DFT results

With PET-MAD-S 1.6 (machine-learned potential), we obtain for Li₂PdPt₂SN₈ (C2/m) a volume of 10.7 Å³ per atom.
With SevenNet-0 (machine-learned potential), we obtain for cadmium aluminum sulfide (C2) a volume of 23.4 Å³ per atom. In experiments on CdAl2S4 (I-4), the volume is 22.82 Å³/atom (diffraction).